DFT results

According to GGA-PBEsol, the Ti-Pd compound TiPd (No. 221) (keeping the HfPd lattice) (remark: doubtful) has a magnetic moment per atom of 0.2 μ_B/atom. At the PBE+D3(BJ) level, ordered AlSeCl0.5Br0.5 (No. 25) (biaxially strained by +2.4% in the (001) plane) shows a total (electronic + ionic) dielectric constant of 26. According to GGA-PBE, the sodium bismuth oxide Na3BiO4 (No. 121) has a minimum optical phonon frequency ω_min at the Γ point (imaginary modes negative) of 135.3 cm⁻¹. According to HSE06@PBE, AsCl4N2P (No. 8) (uniaxial [010] strain of +1.5%) has a theoretical energy gap of 4.3 eV. According to PBE+U+D3, CsAuO (Cmcm) has a Debye temperature from elastic wave velocities of 91.85 K. According to SevenNet-l3i5 (machine-learned potential), AuMn (Pm-3m) (remark: not the ground state) has a VRH shear modulus G of 13.96 GPa, a Young's modulus E in the Hill approximation of 40.51 GPa, a C11 of 136.6 GPa, a C12 of 135.7 GPa, a C44 of 44.25 GPa and a ν (Hill average) of 0.450. At the r²SCAN level, a two-dimensional (2D) nanosheet of ordered ZrS1.25Se0.75 (both in-plane lattice constants changed by +3.2%) shows an electron affinity (EA) of 5.1 eV. At the GGA-PBEsol level, ordered PtTe0.25S0.75Se (No. 156) shows a lattice parameter a of 7.443 Å, a unit-cell edge length c of 4.917 Å, a mass density of 9.292 g cm⁻³ and an average nearest-neighbour interatomic distance of 2.461 Å. At the PET-OMat-S (machine-learned potential) level, the tungsten chromium nitride WCrN (No. 129) (remark: without LO-TO splitting) shows a highest Γ-point phonon frequency of 548 cm⁻¹. At the GGA-PBE level, the Ti-Cu-Al compound Ti7Cu3Al4 (No. 99) (biaxially strained by -1% in the (001) plane) shows a magnetic moment per atom of 0.0 μ_B/atom. According to PW91, the lanthanum scandium aluminum oxide LaScAl2O6 (No. 155) has a me* of 2.09 m_e. According to PBE+U, the magnesium manganese tungsten oxide MgMnW2O8 (No. 12) has a largest local spin magnetic moment μ_spin of 4.610 Bohr magnetons. At the GGA-PBEsol level, the Li-Pb compound Li3Pb (No. 225) shows a mass density of 5.247 g cm⁻³, an average nearest-neighbour interatomic distance of 2.862 Å, a lattice parameter a of 6.609 Å and an average nearest-neighbor distance at the 8-coordinate Pb site of 2.862 Å. Experimentally, it has a density of 5.06 g/cm³ (β-Li3Bi type, X-ray density, X-ray diffraction) and a = 6.687 Å (β-Li3Bi type, X-ray diffraction). According to GGA-PBE, the hafnium titanium tantalum nitride HfTi2TaN4 (No. 156) (+1.8% shear deformation between [0001] and [1-100]) has an average nearest-neighbour interatomic distance of 2.160 Å, a smallest first-neighbour distance of hafnium of 2.197 Å and a longest center-to-vertex distance in the Hf coordination polyhedron of 2.273 Å. At the GGA-PBEsol level, the Fe-Pt compound Fe3Pt2 (No. 123) (ferromagnetically ordered) shows a lattice parameter a of 2.719 Å, a unit-cell edge length c of 17.61 Å, a mass density of 14.23 g cm⁻³ and an average nearest-neighbour interatomic distance of 2.584 Å. According to GFN1-xTB (tight binding), ordered W0.75Mo0.25Se2 (No. 44) (uniaxial [001] strain of +3%) (remark: doubtful) has a direction-averaged hole mass mh (harmonic mean) of 1.258 m_e. According to MACE-MPA-0 (machine-learned potential), the hafnium tungsten nitride HfWN2 (No. 164) has a VRH shear modulus G of 108.7 GPa, a Young's modulus E in the Hill approximation of 285.3 GPa, a C11 of 355.9 GPa, a C12 of 155.9 GPa, a C13 of 206.7 GPa and a C33 of 475.7 GPa. At the r²SCAN level, Hg5S3Te2 (R3m) shows a mean atomic volume of 30 Å³ per atom. According to GGA-PBE, ScCu4In3O8 (C2/m) (+1.6% biaxial strain in the (001) plane, other dimensions held) has an average in-plane normal stress (+ tensile, − compressive) of 4.950 GPa. According to LDA, Pb2SeSnTe2 (No. 164) has a me* of 0.12 m_e. According to AM05, TlPbI2Br (P21/m) (remark: doubtful: it includes the strain energy of another functional's geometry) has a heat of formation of -0.7 eV/atom. At the GGA-PBEsol level, MnTe (P63/mmc) (+2.25% shear strain between [0001] and [1-100]) shows a magnetic moment per atom of 0.0 μ_B/atom. At the EAM (force field) level, the Co-Pd compound CoPd (No. 65) (uniaxial [001] strain of +1%) shows a mean atomic volume of 13 Å³ per atom. According to MACE-MPA-0 (machine-learned potential), Zn2SnSiO6 (R3) has a minimum optical phonon frequency ω_min at the Γ point (imaginary modes negative) of 95.18 cm⁻¹. At the rigid-ion Morse (force field) level, pyrophanite (MnTiO3) (R-3) (+2% uniaxial strain along [0001]) shows a strain energy per atom of 2.786 meV/atom and a uniaxial stress (tension positive) of 3.994 GPa. According to revTPSS, calcite-type vanadium borate has a largest local spin magnetic moment μ_spin of 1.877 Bohr magnetons. At the GGA-PBEsol level, the potassium tungsten oxide K2W3O9 (No. 164) (uniaxial [11-20] strain of -0.5%) shows a lattice parameter a of 5.490 Å, a unit-cell edge length c of 6.744 Å, a mass density of 7.321 g cm⁻³, an average nearest-neighbour interatomic distance of 2.048 Å, a smallest first-neighbour distance of oxygen of 1.927 Å and a longest center-to-vertex distance in the O coordination polyhedron of 1.957 Å. According to GGA-PBEsol, WP (tungsten phosphide) (No. 187) has a mean atomic volume of 14 Å³ per atom. In the lab, WP (Pnma) shows a volume of 14.39 Å³/atom (diffraction). At the GGA-PBEsol level, AuIn3 (C2/m) (remark: doubtful) shows an average Fermi velocity of 9.598 10⁵ m/s. According to GGA-PBEsol, the zirconium tantalum tungsten nitride ZrTaW2N4 (No. 166) has a DOS within ~0.2 eV of EF of 0.480 states/eV per atom. At the r²SCAN level, ordered Ta0.5Nb0.5C (No. 164) (remark: doubtful: it includes the strain energy of another functional's geometry) shows an E − E(P3m1 ordering) of 1.270 meV/atom. According to BLYP, Al7Si (No. 123) has a mean atomic volume of 17 Å³ per atom.